| compound | space group | system | method | remark | result | expt. |
|---|---|---|---|---|---|---|
| La₂Cu₃CdSn₄ | P4̄m2, tetragonal | - | MS2 | doubtful | density of states N(E) averaged over approximately E_F ± 0.4 eV 0.291 states/eV per atom | - |
| ZrCoSi3 | Cmmm | (100) surface, 3.8 Å film | r²SCAN | - | density of states N(E) averaged over approximately E_F ± 0.2 eV 0.460 states/eV per atom; DOS spin polarization near E_F -32.51 %; max. atomic spin moment m_s 1.640 μB | - |
| Cd₃Zn₃STe₅ | P1, triclinic | V_{Te}× (site 5 of 5), 24-atom cell, chemical potentials of the pure elements | rev-vdW-DF2 | doubtful: it includes the strain energy of another functional's geometry | energy of formation 2.51 eV | - |
| IrCu₃ | P4/nmm, tetragonal | (100) face, film 6.7 angstroms in thickness | PBEsol | - | surface energy 2.32 J/m² | - |
| HgZnS₂ | Pmn2₁, orthorhombic | - | PET-MAD-S 1.6 (machine-learned potential) | - | bulk modulus B_0 63 GPa | - |
| rutile germanium dioxide | P4₂/mnm, tetragonal | H_{O}, 1 out of 16 | PBEsol | - | substitutional energy 4.82 eV | - |
| CsHg | P1̄, triclinic | - | HSE12s+SOC | - | theoretical VBM–CBM gap 0.00 eV | - |
| MgZn₃O₄ | C2/m, monoclinic | - | HSE06 | - | theoretical VBM–CBM gap 3.14 eV | MgZn3O4 (alloy, P63mc): band gap = 3.83 eV (film, optical absorption) |